{"compound": "BiLi₂O₆P", "space_group": "No. 146", "method": "B3LYP", "computed direct band gap [eV]": 3.309}
{"compound": "filled skutterudite As₁₂LaRu₄", "method": "PET-OMAD-S (machine-learned potential)", "v_L (polycrystal) [km/s]": 5.381, "transverse sound velocity v_t of the polycrystalline aggregate [km/s]": 3.151, "Debye temperature (elastic) [K]": 396.4, "observed": "Debye temperature 355 K (polycrystal, calorimetric, relaxation calorimetry)"}
{"compound": "Zr2WMo3N6", "space_group": "P3m1", "system": "+1% biaxial strain in the (11-20) plane", "method": "PET-OMat-S (machine-learned potential)", "energy relative to the unstrained structure [meV/atom]": 4.339, "average in-plane stress (tensile positive) [GPa]": 6.260}
{"compound": "TaNbP2", "space_group": "Imm2", "method": "SevenNet-0 (machine-learned potential)", "remark": "without LO-TO splitting", "highest phonon wavenumber at q = 0 (without LO–TO splitting) [cm⁻¹]": 317}
{"compound": "Lu₂NbO₈Ta", "space_group": "No. 5", "method": "LAK", "electron effective mass [mₑ]": 3.07}
{"compound": "HfSSe", "system": "atomically thin sheet", "method": "GGA-PBE", "EA [eV]": 5.00}
{"compound": "CrMoN₅W₃", "space_group": "No. 156", "system": "-0.5% uniaxial deformation along [0001]", "method": "GGA-PBEsol", "remark": "doubtful", "net magnetization [μB per atom]": 0.07}
{"compound": "Ga₃Sr", "space_group": "No. 221", "method": "GGA-PBEsol", "atomic volume [Å^3/atom]": 21.7}
{"compound": "ordered Sc₀.₅In₀.₅N", "space_group": "No. 123", "system": "+1% uniaxial deformation along [110]", "method": "LDA", "remark": "without LO-TO splitting", "highest phonon wavenumber at q = 0 (without LO–TO splitting) [cm⁻¹]": 532}
{"compound": "NbSiC2", "space_group": "P3m1", "system": "P3m1 order with 38% unlike pairs", "method": "LDA", "remark": "doubtful: it includes the strain energy of another functional's geometry", "total energy with respect to the P63mc-ordered phase [meV/atom]": -52.53}
{"compound": "CrOCl", "system": "sheet, +2.4% biaxial strain in its plane", "method": "revPBE", "EA [eV]": 4.83}
{"compound": "NiTa₂", "space_group": "No. 140", "system": "lattice parameters set to Zr₂Ni values", "method": "GGA-PBE", "density of states within about 0.2 eV of the Fermi energy [states/eV per atom]": 1.093}